DFT results

* SnSe, film with its surfaces parallel to the (110) planes, about 8 Å thick, with S for the outermost Se: HSE03 calculated bandgap 1.0 eV
* La2FeZnO6 [R-3]: GGA-PBEsol average DOS within approximately ±0.4 eV of the Fermi level 0.381 states/eV per atom, spin polarisation near the Fermi level -97.18 %, max. atomic spin moment ms 1.639 μ_B
* BaZnO2 [P3121]: HISS volume 17 Å³ per atom; vs experimental value: volume = 17.00 Å³/atom (diffraction)
* Pd3Se2 [Cmcm], Cl substituting for Se (8-fold site), 1 in 12: TM (remark: doubtful: it includes the strain energy of another functional's geometry) substitution energy 0.4 eV
* Mn2Fe3Co2Ni3 [Pm], neutral Mn vacancy (V_Mn) (next to 2 Co, 1 Fe, 3 Mn and 6 Ni), 30-atom cell, from the pure elements: HSE (remark: doubtful: it includes the strain energy of another functional's geometry) E_f -0.7 eV
* La5Se4S [I4/mmm], (110) surface, 12.0 Å film: DFT-LDA electron work function 2.8 eV
* (110)-oriented Pd8AgGa2 surface [C2/m], 3.8 Å film: PET-OMAD-S (machine-learned potential) surface energy σ 1.7 J m⁻²
* AgBGeO4 [I-4], neutral Ag vacancy, 28-atom cell, from the pure elements: SevenNet-l3i5 (machine-learned potential) E_f 0.3 eV
* (110)-oriented Hf2Zn2Ga surface [Cmmm], 8.0 Å film: HSE (remark: doubtful: it includes the strain energy of another functional's geometry) surface energy σ 2.1 J m⁻²
* Au2AgZn4 [R-3m], (0001) surface, 13.8 Å film: HSE12s (remark: doubtful: it includes the strain energy of another functional's geometry) surface energy σ 0.8 J m⁻²
* Sn2Ge3C [Cm]: r²SCAN lattice constant a 6.911 angstrom, unit-cell edge length b 11.90 angstrom, c-axis length 3.936 angstrom, D_calc 5.834 g/cm³, mean distance to the closest neighbouring atom 2.235 angstrom, mean separation ⟨d⟩ between carbon and its 4 closest neighbors 2.105 angstrom
* WMoCrC3 [P-6], Ti atom occupying a Cr lattice site (Ti_Cr), 1 in 6: r2SCAN+rVV10 substitution energy -0.6 eV
* BaS [P63/mmc]: r²SCAN calculated bandgap 2.3 eV; vs experimental value: BaS (Fm-3m): band gap = 4.0 eV
* HfNi2Ru4Zn [Amm2]: MACE-MPA-0 (machine-learned potential) Hill-averaged shear modulus GH 55.16 GPa, Young's modulus (Voigt–Reuss–Hill average) 149.2 GPa, highest Γ-point phonon frequency of the simulation cell 201.9 cm⁻¹, ΔE_mix vs. P-6m2 HfNi6Zn and P-6m2 HfRu6Zn 26.86 meV per atom, VRH Poisson's ratio 0.353, longitudinal sound velocity vl (polycrystalline) 4.634 km/s
* HfVSn2O8 [Immm]: PBEsol+SOC (remark: doubtful: it includes the strain energy of another functional's geometry) ΔE_mix vs. Cmmm VSnO4 and Cmmm HfSnO4 20.23 meV per atom
* CrRh3Pt2 [Cm]: GGA-PBEsol calculated bandgap 0.0 eV
* LaZnAl2Si [I4mm]: GGA-PBEsol average DOS within approximately ±0.4 eV of the Fermi level 0.453 states/eV per atom
* (100)-oriented SnGe3 surface [C2], 4.2 Å film, hydrogen-capped: HSE electron affinity χ 2.9 eV
* AlBiS2 [C2/m], Sn atom occupying an Al lattice site (Sn_Al), 1 in 8: rVV10 average DOS within approximately ±0.4 eV of the Fermi level 0.133 states/eV per atom
* Co11Cu3 [P-6m2], Au atom occupying a Cu lattice site (Au_Cu) (site 1 of 2), 11.1% Au: r²SCAN average DOS within approximately ±0.4 eV of the Fermi level 0.745 states/eV per atom, spin polarisation near the Fermi level -64.02 %, total spin moment per cell 58.88 μ_B, max. atomic spin moment ms 1.964 μ_B
* SrGa2S4 [Cccm]: HSE calculated width of the largest electronic gap close to EF 3.865 eV, calculated HOMO-LUMO gap 3.865 eV; vs experimental value: SrGa2S4 (orthorhombic, Fddd): band gap = 4.4 eV
* Ta4NbMo2C7 [Cm]: r2SCAN+rVV10 average DOS within approximately ±0.4 eV of the Fermi level 0.380 states/eV per atom
* PtVMoSe6 [Cm], sheet, 1 layer: r2SCAN+rVV10 cleavage energy Ecl 0.5 J m⁻²
* (0001)-oriented hcp Ca surface [P63/mmc], 12.8 Å film: r²SCAN surface energy σ 0.5 J m⁻²
* Ni2AlP [P21/c]: MACE-MPA-0 (machine-learned potential) formation energy from the elements -0.6 eV/atom
* GdAgCu4 [F-43m], Li atom occupying a Cu lattice site (Li_Cu), 1 in 16: GGA-PBEsol lattice constant a 7.065 angstrom, average bond length at the dopant site (6 nearest neighbors) 2.518 angstrom, relative change in mean atomic volume 0.499 %
* (100)-oriented CdHg4SSe4 surface [Imm2], 8.6 Å film: mBEEF (remark: doubtful: it includes the strain energy of another functional's geometry) surface energy σ 0.2 J m⁻²
* TaVCuPtPd12 [Immm]: HSE volume 15 Å³ per atom
* In2GaAs2Sb [P-3m1], Si substituting for Ga, 1 in 4: HSE03 average DOS within approximately ±0.4 eV of the Fermi level 0.397 states/eV per atom
* Pb2Sn2SSe3 [P4mm]: PET-OMat-S (machine-learned potential) (remark: without LO-TO splitting) maximum zone-center phonon frequency (no LO-TO splitting) 180 cm⁻¹
* TiSn2S6, V substituting for Sn in a sheet, 12.5% V: DFT-LDA electron work function 6.4 eV
* YCu6Ge2 [P4/mmm], neutral B interstitial, 36-atom cell, from the pure elements: GGA-PBEsol E_f 1.4 eV